{"compound": "C5H13N3O3", "space_group": "P-1", "system": "-2% biaxial strain in the (001) plane", "method": "HSE06+D3(BJ)", "cell volume per atom [Å^3/atom]": 8.8, "observed": "unstrained C5H13N3O3 (P-1): volume = 9.02 Å³/atom (120 K, diffraction)"}
{"compound": "Al5PdY", "space_group": "P4/mmm", "system": "+1% uniaxial strain along [100]", "method": "HISS+SOC", "calculated band gap E_g [eV]": 0.00}
{"compound": "As4Bi5Se", "space_group": "Immm", "system": "on the lattice of Bi5As4Te", "method": "PBEsol", "calculated band gap E_g [eV]": 0.00}
{"compound": "Au4InSb3", "space_group": "Cmmm", "system": "-1.5% biaxial strain in the (010) plane", "method": "MACE-MPA-0 (machine-learned potential)", "cell volume per atom [Å^3/atom]": 23.4}
{"compound": "LiLa2RuO6", "space_group": "C2/m", "system": "-3.6% biaxial strain in the (001) plane, other dimensions held", "method": "HSE06", "maximum site-projected spin moment [μB]": 2.081, "E_strain [meV atom⁻¹]": 32.20, "mean in-plane normal stress in the tension-positive convention [GPa]": -12.63, "observed": "unstrained LiLa2RuO6 (P21/c): ordered moment = 2.2 μB (powder, for Ru, neutron diffraction)"}
{"compound": "Zr5In2Sn", "space_group": "I4/mmm", "method": "r2SCAN", "N(E) within ~0.2 eV of E_F [states/eV per atom]": 0.803}
{"compound": "Re4SiV3", "space_group": "Pmmm", "system": "on the lattice of V3Mn4Si", "method": "r2SCAN", "N(E) within ~0.2 eV of E_F [states/eV per atom]": 0.480}
{"compound": "Ag2Co2Cu", "space_group": "R3m", "method": "PBEsol", "lattice parameter a [Å]": 2.650, "length of lattice vector c [Å]": 32.73, "crystal density [g/cm3]": 9.938, "⟨d_NN⟩ [Å]": 2.582}
{"compound": "Al3Ru3TiW", "space_group": "Pmm2", "method": "PBEsol", "N(E) within ~0.2 eV of E_F [states/eV per atom]": 0.759}
{"compound": "PrSbSc", "space_group": "I4/mmm", "method": "PBEsol", "N(E) within ~0.2 eV of E_F [states/eV per atom]": 3.061, "electron spin polarization in an energy window around E_F [%]": 79.16, "maximum site-projected spin moment [μB]": 2.480}
{"compound": "Ge3Se3SnTe", "space_group": "Pm", "method": "r2SCAN+rVV10", "shortest bond length from Sn to its first coordination sphere [Å]": 2.783, "maximum distance from Sn to its first-shell neighbors [Å]": 2.905}
{"compound": "Xe", "space_group": "P63/mmc", "method": "PBEsol+D3", "calculated band gap E_g [eV]": 6.06, "observed": "Xe (Fm-3m): band gap = 9.33 eV (limit of the j=3/2 exciton series)"}
{"compound": "HfNO2Y", "space_group": "I2_12_12_1", "method": "PBEsol", "calculated minimum vertical band gap [eV]": 2.874}
{"compound": "Y2Al3Si2", "space_group": "C2/m", "system": "-3.6% biaxial strain in the (100) plane, other dimensions held", "method": "r2SCAN", "N(E) within ~0.2 eV of E_F [states/eV per atom]": 0.276, "E_strain [meV atom⁻¹]": 39.63, "mean in-plane normal stress in the tension-positive convention [GPa]": -10.03}
{"compound": "HfSi8Zr3", "space_group": "Pm", "method": "r2SCAN+D3(BJ)-ATM", "remark": "doubtful: it includes the strain energy of another functional's geometry", "total energy with respect to the Cm-ordered phase [meV atom⁻¹]": 0.007}
{"compound": "C5Hf2Nb2W", "space_group": "R3m", "method": "MACE-MPA-0 (machine-learned potential)", "Hill shear modulus [GPa]": 184.3, "Young's modulus E in the Hill approximation [GPa]": 464.7, "stiffness matrix element C11 [GPa]": 549.2, "stiffness matrix element C12 [GPa]": 188.0, "stiffness matrix element C13 [GPa]": 221.4, "stiffness matrix element C33 [GPa]": 549.2}
{"compound": "Ru3Ni2Cu", "space_group": "P4mm", "system": "on the lattice of Co3Ni2Cu", "method": "PBEsol+DMFT", "maximum long-time d-shell magnetic moment in the paramagnetic phase [μB]": 0.167, "largest instantaneous d-electron local moment [μB]": 1.546, "quasiparticle mass renormalization": 1.307}
{"compound": "MgZnPI", "space_group": "Pmm2", "method": "r2SCAN", "ΔH_f [eV atom⁻¹]": -0.68}
{"compound": "As4Ga3Sb", "space_group": "P3m1", "method": "HSE06", "calculated band gap E_g [eV]": 0.00}
{"compound": "Mn2Ge", "space_group": "P63/mmc", "system": "-2% uniaxial strain along [0001]", "method": "PBEsol+DMFT", "maximum long-time d-shell magnetic moment in the paramagnetic phase [μB]": 2.561, "largest instantaneous d-electron local moment [μB]": 2.966}
{"compound": "CoMnTi6", "space_group": "Cmmm", "method": "LDA", "remark": "doubtful: it includes the strain energy of another functional's geometry", "total energy with respect to the I4/mmm-ordered phase [meV atom⁻¹]": -6.985}
{"compound": "ilmenite-type GeMgO3", "space_group": "R-3", "method": "HSE06", "lattice parameter a [Å]": 4.936, "length of lattice vector c [Å]": 13.74, "crystal density [g/cm3]": 4.981, "⟨d_NN⟩ [Å]": 1.891, "shortest bond length from O to its first coordination sphere [Å]": 1.859, "maximum distance from O to its first-shell neighbors [Å]": 2.177, "observed": "a = 4.937, c = 13.741 Å (298 K, X-ray powder diffraction), density = 4.97 g/cm³ (ilmenite)"}
{"compound": "MgCu2ZnO4", "space_group": "C2", "method": "LDA", "remark": "doubtful: it includes the strain energy of another functional's geometry", "E_rel (reference: Pmm2 ordering, 100% unlike pairs) [meV atom⁻¹]": 35.77}
{"compound": "Co2Hf2Zn", "space_group": "Immm", "method": "r2SCAN", "lattice parameter a [Å]": 4.012, "cell parameter along the b axis [Å]": 5.166, "crystal density [g/cm3]": 11.84, "⟨d_NN⟩ [Å]": 2.442}